Calculated properties

Cu6CaO8 (space group Fm-3m, no. 225), nitrogen at the oxygen position, 1-in-32 replacement
functional: vdW-DF2
density of states within about 0.4 eV of the Fermi level: 0.514 states/eV per atom

(100) Co2YSi2 surface (space group I4/mmm, no. 139), thickness t = 5.7 Å
functional: vdW-DF3-opt2
work function: 4.40 eV

(11-20) PtMg2Sr surface (space group R3m, no. 160), thickness t = 13.8 Å
functional: GGA-PBEsol
remark: doubtful
density of states within about 0.2 eV of the Fermi level: 0.546 states/eV per atom

Ag2BaGeSe3S (space group Cm, no. 8)
functional: revTPSS
remark: doubtful: it includes the strain energy of another functional's geometry
energy of mixing from BaAg2GeS4 and BaAg2GeSe4 in the I-42m structure: 3.908 meV/atom

Pd2P (space group P31m, no. 157), neutral interstitial hydrogen atom, 27-atom supercell
functional: AM05
density of states within about 0.4 eV of the Fermi level: 0.457 states/eV per atom

TiCl2 (space group Fmm2), Nb substituting for Ti, 1 in 12
functional: r2SCAN+D3(BJ)
substitution energy: 2.06 eV

Fe5Sn (space group C2/m), (010) surface, 8.2 Å film
functional: HSE06 hybrid DFT
work function: 4.38 eV

Ag2ZnAsS4 (space group I-4), Se substituting for As, 1 in 4
functional: DFT-LDA
remark: doubtful: the cells may differ in a second way, such as a distortion that only some of them made, so their differences needn't come from the stated change
density of states within about 0.4 eV of the Fermi level: 0.196 states/eV per atom

Rh2CaGeP (space group I4mm, no. 107)
functional: PBEsol+DMFT
largest lasting moment of a d shell in the paramagnet: 0.080 μB
largest instantaneous moment of a d shell: 1.168 μB
mass enhancement of the quasiparticles: 1.083

Ir3Cr (space group Pm-3m, no. 221), ruthenium at the iridium position, 1-in-24 replacement
functional: r2SCAN meta-GGA
remark: doubtful
density of states within about 0.4 eV of the Fermi level: 0.701 states/eV per atom
spin polarisation near the Fermi level: 30.69 %
net spin moment of the cell: 10.99 μB
largest spin moment on one atom: 2.417 μB

AlFe8Ti3 (space group P3m1, no. 156), neutral titanium vacancy defect (next to 12 Fe and 4 Ti), 36-atom host supercell, chemical potentials taken from the elemental phases
functional: GGA-PBEsol
formation energy: 3.76 eV

(110) Al3NiRh2 surface (space group P4/mmm, no. 123), thickness t = 8.4 Å
functional: GGA-PBEsol
work function: 4.88 eV

Co7Ga3 (space group C2/m)
functional: GGA-PBEsol
density of states within about 0.2 eV of the Fermi level: 0.993 states/eV per atom
spin polarisation near the Fermi level: -47.22 %
shear modulus (Hill average): 66.36 GPa
Young's modulus (Hill average): 179.8 GPa
largest spin moment on one atom: 1.670 μB
Poisson's ratio (Hill average): 0.355

GaIrBa2N (space group P4/mmm, no. 123)
functional: PET-OMat-S (machine-learned potential)
elastic constant C44: 21.72 GPa
Poisson's ratio (Hill average): 0.326

rock-salt KI
functional: PET-OMAD-S (machine-learned potential)
volume: 43.0 Å³ per atom
experiment: volume 44.09 Å³/atom (diffraction)

AlInPAs (space group I212121, no. 24), neutral interstitial fluorine atom, 32-atom supercell
functional: r2SCAN meta-GGA
largest shift of a host atom: 0.453 Å

In3Au8 (space group C2/m, no. 12), tin at the indium position (next to 11 Au and 1 In), 1-in-9 replacement
functional: r2SCAN meta-GGA
lattice constant a: 9.536 Å
lattice constant b: 4.175 Å
lattice constant c: 10.55 Å
mean distance from the doped site to its 12 nearest neighbours: 3.013 Å
change in volume per atom: 0.400 %

ZrSSe (space group P2/m), sheet, 4 layers
functional: HSE06+D3
calculated smallest direct gap: 1.373 eV

Ta3Te2 (space group I4/mmm, no. 139), 2D sheet, 1-layer
functional: rMS-RPBEl
remark: doubtful: it includes the strain energy of another functional's geometry
formation energy: -0.26 eV per atom

(010) HfZn2O4 surface (space group Pbam, no. 55), thickness t = 9.6 Å
functional: r2SCAN meta-GGA
calculated band gap: 3.36 eV

GeSi7 (space group C2/m), neutral Si vacancy (site 4 of 7), 48-atom cell, Ge-rich
functional: GGA-PBEsol
formation energy: 3.31 eV

Zr2Nb, (100) film, about 8 Å thick
functional: HSE06 hybrid DFT
work function: 3.22 eV

Pd6MnCr (space group P4/mmm, no. 123), iron at the chromium position, 1-in-4 replacement
functional: r2SCAN meta-GGA
substitution energy: -0.18 eV

(110) ordered RuGe0.5Sn0.5 surface (space group P4/mmm, no. 123), thickness t = 8.7 Å
functional: GGA-PBEsol
surface energy: 1.37 J/m²

V2CoGa (space group P4/mmm), neutral Ga vacancy, 32-atom cell, from the pure elements
functional: GGA-PBEsol
formation energy: 3.30 eV

(110) SnAg surface (space group I4/m, no. 87), thickness t = 15.0 Å
functional: r2SCAN meta-GGA
surface energy: 0.44 J/m²

(10-11) Cr6Ta7 surface (space group R-3m, no. 166), thickness t = 12.6 Å
functional: r2SCAN meta-GGA
work function: 4.14 eV

Zn3AsBr2I (space group Pm), neutral Br-on-As antisite, 28-atom cell, from the pure elements
functional: PET-MAD-S 1.6 (machine-learned potential)
formation energy: 1.31 eV

TlAt (space group Fm-3m)
functional: r2SCAN+rVV10+SOC
volume: 43.4 Å³ per atom

Ni2Pt4Co3 (space group C2/m, no. 12)
functional: HSE06 hybrid DFT
calculated band gap: 0.00 eV

Y2Ir3Rh (space group R-3m)
functional: GGA-PBEsol
lattice constant a: 5.290 Å
lattice constant c: 12.95 Å
density: 13.61 g/cm³
mean distance to the nearest neighbour: 2.795 Å
mean distance from Ir to its 6 nearest neighbours: 2.645 Å

NiPd9Ta2 (space group P4/mmm, no. 123), neutral tantalum-on-nickel antisite, 48-atom host supercell, chemical potentials taken from the elemental phases
functional: optPBE-vdW
remark: doubtful: it includes the strain energy of another functional's geometry
formation energy: -0.69 eV